First-principles data

crystal & space group & system & functional & remark & result & expt. \\
\hline
LiVS$_3$ & Cm, no. 8 & - & PBEsol & without LO-TO splitting & top zone-centre optical mode 545 cm⁻¹ & - \\
Hf$_4$C$_2$AsTe & P$\bar{6}$m2, no. 187 & - & SevenNet-l3i5 (machine-learned potential) & - & second-order elastic constant C$_{44}$ 66.16 GPa; Voigt-Reuss-Hill Poisson ratio ν$_{VRH}$ 0.329; polycrystalline longitudinal elastic wave velocity v$_l$ 4.664 km s⁻¹; polycrystalline transverse sound velocity 2.353 km s⁻¹; elastic Debye temperature θ$_D$ 306.4 K & - \\
Mg4TeSe3 & Pm-3m & - & HSE06 & - & calculated minimum direct band gap 2.012 eV & - \\
V2Ga3 & C2/m & - & r2SCAN & - & volume per atom 14.3 Å^3/atom & - \\
ordered MgS$_{0.2}$Se$_{0.8}$ & Immm, no. 71 & - & HSE06 & - & calculated electronic band gap 2.69 eV & - \\
BaCuZnIn & R3m, no. 160 & in the BaPtZnIn lattice & vdW-DF3-opt2 & - & density of states within about 0.2 eV of the Fermi energy 0.685 states/eV per atom; average band velocity magnitude at E$_F$ 4.194 10⁵ m/s & - \\
ordered ZrS$_{0.5}$Se$_{0.5}$Te & P3m1, no. 156 & -3% (0001) biaxial strain, out-of-plane dimension fixed & LDA & - & density of states within about 0.2 eV of the Fermi energy 0.314 states/eV per atom; elastic strain energy 18.12 meV/atom; average in-plane stress (σ$_{xx}$ + σ$_{yy}$)/2 (tensile > 0) -3.853 GPa & - \\
Cs$_3$FCl$_2$ & P$\bar{3}$m1, no. 164 & - & TASK & doubtful & orientationally averaged effective hole mass (harmonic average) 2.857 m_e & - \\
ordered Sn$_{0.5}$Ge$_{0.5}$Se$_{0.5}$Te$_{0.5}$ & R3m, no. 160 & under biaxial strain of +3% in the (0001) plane & BEEF-vdW & - & calculated minimum direct band gap 0.692 eV & - \\
Li2SnO3 & Cmmm & +2.4% uniaxial strain along [100] & LDA & - & lowest Γ-point phonon frequency excluding acoustic modes (imaginary reported as negative) 200.2 cm⁻¹ & - \\
ordered Cs$_{0.5}$Rb$_{0.25}$K$_{0.25}$Cl & P2/m, no. 10 & - & r2SCAN & - & mean bond length at the Cl site for 6-fold coordination 3.368 Å & - \\
CaO$_2$ & Cmcm, no. 63 & under biaxial strain of -1.5% in the (001) plane & PBEsol & - & volume per atom 13.6 Å^3/atom & - \\
BiSBr & P21/m & +1.6% biaxial strain in the (100) plane, other dimensions held & r2SCAN+D3(BJ) & - & elastic strain energy 2.675 meV/atom; average in-plane stress (σ$_{xx}$ + σ$_{yy}$)/2 (tensile > 0) 0.844 GPa & - \\
AgAlS2 & P3m1 & +1% biaxial strain in the (10-10) plane, other dimensions held & HSE06 & - & calculated minimum direct band gap 2.785 eV; elastic strain energy 2.260 meV/atom; average in-plane stress (σ$_{xx}$ + σ$_{yy}$)/2 (tensile > 0) 1.931 GPa & unstrained AgAlS2 (I-42d): band gap 3.13 eV (single crystal, room-temperature gap) \\
BiSbOS$_2$ & P4/nmm, no. 129 & under biaxial strain of -1.5% in the (001) plane & r2SCAN+D3(BJ) & - & relative change in the (001) interplanar spacing 1.104 % & - \\
ScAlPAs & Cm, no. 8 & - & r2SCAN & - & volume per atom 24.3 Å^3/atom & - \\
MgHg$_2$Zn$_4$O$_7$ & R3m, no. 160 & - & MACE-MPA-0 (machine-learned potential) & - & volume per atom 13.9 Å^3/atom & - \\
Be$_4$IrGa & F$\bar{4}$3m, no. 216 & - & SevenNet-0+D3(BJ) (machine-learned potential) & - & lowest Γ-point phonon frequency excluding acoustic modes (imaginary reported as negative) 141.7 cm⁻¹ & - \\
AgIn$_2$NiBi$_2$ & F222, no. 22 & - & HSE06 & - & calculated electronic band gap 0.00 eV & - \\
Sn$_3$NiN & Cmcm, no. 63 & - & PBEsol & - & elastic Debye temperature θ$_D$ 276.4 K & - \\
ZrAl2Ga & P4/mmm & on the lattice of ZrZn2Ga & HSE06 & - & density of states within about 0.2 eV of the Fermi energy 0.393 states/eV per atom; average band velocity magnitude at E$_F$ 7.822 10⁵ m/s & - \\
ordered Cd$_{0.5}$Hg$_{0.5}$Te & R3m, no. 160 & - & MACE-MPA-0 (machine-learned potential) & without LO-TO splitting & top zone-centre optical mode 145 cm⁻¹ & - \\
Al$_6$C$_3$Te$_2$S & C2, no. 5 & - & PBEsol & - & calculated electronic band gap 0.00 eV & - \\
Li2Ga2Se3Te & C2 & - & PBEsol & - & orientationally averaged effective hole mass (harmonic average) 0.402 m_e; modulus of rigidity (Hill average) 15.95 GPa; VRH-averaged elastic modulus E 41.67 GPa; Voigt-Reuss-Hill Poisson ratio ν$_{VRH}$ 0.306; polycrystalline longitudinal elastic wave velocity v$_l$ 3.603 km s⁻¹ & - \\
CdZn5S6 & R3m & - & optB86b-vdW & - & volume per atom 20.6 Å^3/atom & - \\
TaCoSn & F$\bar{4}$3m, no. 216 & in the VCoSn lattice & TASK & - & total magnetic moment per atom 0.00 μB/atom & - \\
SbSeCl & C2/m, no. 12 & - & r2SCAN+rVV10 & - & calculated electronic band gap 0.95 eV & - \\
ordered InP$_{0.5}$Sb$_{0.5}$ & I$\bar{4}$2d, no. 122 & - & HSE06 & - & calculated electronic band gap 0.71 eV & - \\
Hf$_3$VN$_4$ & Pmmm, no. 47 & - & PBEsol+SOC & doubtful: the run may have ended in a false, metastable or unconverged electronic or spin state & total magnetic moment per atom 0.00 μB/atom & - \\
MgSn$_5$ & P$\bar{6}$m2, no. 187 & - & PBEsol+D3 & - & density of states within about 0.2 eV of the Fermi energy 0.501 states/eV per atom & - \\
RbK4AuBi2 & R-3m & - & MS1 & - & orientationally averaged effective hole mass (harmonic average) 0.644 m_e & - \\
Hf4O2AsTe & P-6m2 & - & SevenNet-l3i5 (machine-learned potential) & doubtful: it relaxed to a cell whose proportions differ from the given one's by over 8% & second-order elastic constant C$_{44}$ 37.64 GPa; Voigt-Reuss-Hill Poisson ratio ν$_{VRH}$ 0.379; polycrystalline longitudinal elastic wave velocity v$_l$ 4.148 km s⁻¹; polycrystalline transverse sound velocity 1.830 km s⁻¹; elastic Debye temperature θ$_D$ 242.8 K & - \\